formula & symmetry & system & theory & remark & result & measured \\
\hline
monoclinic PbSi$_{5}$C$_{5}$Sn & Cm & - & DFT (PBE) & - & theoretical band gap 0.00 eV & - \\
orthorhombic Pt$_{4}$GeSi$_{3}$ & Pmc2$_{1}$ & +2% uniaxial deformation along [010] & rSCAN & doubtful: the average over energy may be far from the value at the Fermi level itself, and can even change the other way & density of states within about 0.4 eV of the Fermi energy 0.246 states/eV per atom & - \\
trigonal SiGe & P3m1 & - & DFT (PBEsol) & - & Hill shear modulus 53.14 GPa; polycrystalline Young's modulus (Hill) 131.0 GPa; elastic constant C$_{11}$ 160.5 GPa; elastic constant C$_{12}$ 51.22 GPa; elastic constant C$_{13}$ 31.33 GPa & - \\
A-La$_{2}$O$_{3}$ & - & +2% uniaxial deformation along [0001] & DFT (PBE) & - & static dielectric constant 31.9 & unstrained La2O3 (P-3m1): static permittivity 30 (approximate value) \\
LiBSe2 & P3m1 & +3% biaxial strain in the (0001) plane, other dimensions held & MACE-MPA-0 (machine-learned potential) & without LO-TO splitting & highest Γ-point phonon frequency 642 cm⁻¹ & - \\
rhombohedral MgCr$_{4}$S$_{6}$ & R$\bar{3}$ & - & PET-OMat-S (machine-learned potential) & - & E$_{f}$ -0.73 eV/atom & - \\
monoclinic MgZn$_{3}$O$_{4}$ & Cm & +1% uniaxial deformation along [001] & rigid-ion Morse (force field) & - & energy difference ΔE with respect to the unstrained lattice 0.358 meV/atom; σ (uniaxial, tension positive) 0.985 GPa & - \\
monoclinic PdPt$_{3}$Ge$_{2}$Si$_{2}$ & Pm & - & MACE-MPA-0 (machine-learned potential) & - & lowest ω$_{opt}$(Γ) (< 0 if imaginary) 41.03 cm⁻¹ & - \\
TiSnS4 & - & sheet, +3% biaxial strain in its plane & DFT (PBE) & - & ionization energy 6.62 eV & - \\
orthorhombic K$_{2}$Zn$_{2}$Cr$_{2}$O$_{7}$ & Pnn2 & - & PBE+U & - & a-axis length 5.616 Å; lattice constant b 8.388 Å; cell parameter along the c axis 9.698 Å & - \\
HfZr2TiN4 & Pmm2 & +3% biaxial strain in the (001) plane, other dimensions held & DFT-LDA & - & density of states within about 0.2 eV of the Fermi energy 0.384 states/eV per atom & - \\
KLaTiNbO6 & F-43m & on the lattice of KLaZrNbO6 & vdW-DF-C09 & - & density of states within about 0.2 eV of the Fermi energy 0.241 states/eV per atom & - \\
Mg2AsF & R-3m & at 10 GPa & MACE-MPA-0 (machine-learned potential) & - & mean atomic volume 14.6 Å³ per atom & - \\
rhombohedral Ag$_{2}$SiTeO$_{6}$ & R3 & - & DFT-LDA & - & mean atomic volume 11.8 Å³ per atom & - \\
MnI$_{2}$ & - & two-dimensional structure, uniaxial Δa/a$_{0}$ = -2%, with a the shortest lattice vector & DFT (PBEsol) & - & ionization energy 5.24 eV & - \\
Mo$_{2}$SeTe$_{3}$ & - & two-dimensional structure, biaxial strain ε$_{∥}$ = +3% & PBE+D3(BJ) & - & density of states within about 0.2 eV of the Fermi energy 0.315 states/eV per atom; energy difference ΔE with respect to the unstrained lattice 19.61 meV/atom; mean normal membrane stress (tension positive) 5.945 N/m & - \\
trigonal Mg$_{2}$ZnO$_{3}$ & P$\bar{3}$m1 & - & DFT-LDA & - & m$_{h}$* (harmonic average over directions) 1.074 m0 & - \\
rhombohedral HgZnSSe & R3m & - & PET-OMAD-S (machine-learned potential) & - & bulk modulus B$_{0}$ 59 GPa & - \\
GaP & R-3m & -0.75% biaxial strain in the (0001) plane & DFT-LDA & - & theoretical lowest direct bandgap 1.205 eV & unstrained GaP (zincblende, F-43m): smallest direct gap 2.78 eV (300 K, at zone centre) \\
rutile SnO$_{2}$ & P4$_{2}$/mnm & - & PBE0 & - & theoretical band gap 3.80 eV & band gap 3.5 eV (n-type electrode) \\
orthorhombic In$_{4}$P$_{3}$Sb & Amm2 & - & SCAN & - & mean atomic volume 27.7 Å³ per atom & - \\
trigonal GeSi$_{4}$C$_{5}$ & P3m1 & - & DFT (PBEsol) & - & average electron effective mass 0.36 m0 & - \\
cubic ZnS & - & biaxially strained by -2% in the (111) plane & WC & without LO-TO splitting & highest Γ-point phonon frequency 303 cm⁻¹ & unstrained ZnS (F-43m): highest zone-centre phonon 277.5 cm⁻¹ (16 K, Raman scattering) \\
tetragonal ScNbO$_{4}$ & P$\bar{4}$m2 & - & GW (G0W0@PBE) & - & theoretical lowest direct bandgap 3.216 eV & ScNbO4 (P2/c): optical gap 4.8 eV (from a fit with excitons, not a Tauc plot, at room temperature, by diffuse reflectance, on a powder) \\